| compound | symmetry | case | experiment | functional | mean atomic volume [A^3/atom] |
|---|---|---|---|---|---|
| TaZrSi2 | R-3m | - | - | DFT-PBEsol | 17.7 |
| trigonal Ti3Mo3Al2C4 | P3m1 | - | - | DFT-PBE | 12.5 |
| rhombohedral MgGeO3 (magnesium metagermanate) | R32 | -1.6% biaxial strain in the (11-20) plane | unstrained MgGeO3 (C2/c): volume 10.88 Å³/atom (293 K, diffraction) | DFT-r2SCAN | 9.4 |
| GaSiN2 | P63/mmc | - | - | DFT-PBEsol | 11.3 |